Computed values

crystal; space group; system; method; volume [Å³/atom]; experiment
LiBeAs; P4/nmm; +0.75% biaxial strain in the (110) plane; SevenNet-0 (machine-learned potential); 14.6; unstrained LiBeAs (P4/nmm): volume 14.57 Å³/atom (diffraction)